stishovite (silica) (P4_2/mnm), under an applied pressure of 2.5 GPa / GW (G0W0 from PBE) / calculated minimum direct band gap: 8.092 eV; vs lab value: SiO2 (P42/mnm) at ambient pressure: optical gap = 8.75 eV (single crystal, 290 K, optical absorption threshold)
cubic ordered Ta0.25Nb0.75C (Pm-3m) / GGA-PBEsol / volumetric mass density: 9.589 g cm⁻³ / ⟨dNN⟩: 2.223 Å / lattice parameter a: 4.447 Å / mean Ta–neighbor distance (6 nearest neighbors): 2.223 Å / mean Nb–neighbor distance (6 nearest neighbors): 2.223 Å
tetragonal CuW (P4/nmm) / DFT-LDA / calculated band-gap energy: 0.00 eV
InP (indium phosphide), -1.5% uniaxial strain parallel to [111] / HSE / calculated band-gap energy: 1.28 eV; vs lab value: unstrained InP (zincblende, F-43m): band gap = 1.42 eV (0 K)
cubic WSTe (F-43m), with the lattice vectors of ReSTe / GGA-PBEsol / density of states within about 0.4 eV of the Fermi energy: 0.610 states/eV per atom
beta-lithium aluminide, under an applied pressure of 15 GPa / r²SCAN / electron-phonon interaction constant lambda: 0.171 / average distance an electron travels between collisions at room temperature: 20.13 nm
L12 Ni3Sn (Pm-3m) / GGA-PBEsol / compression modulus: 189 GPa
cubic Cs2GeH6 (Fm-3m) / DFT-LDA / compression modulus: 28 GPa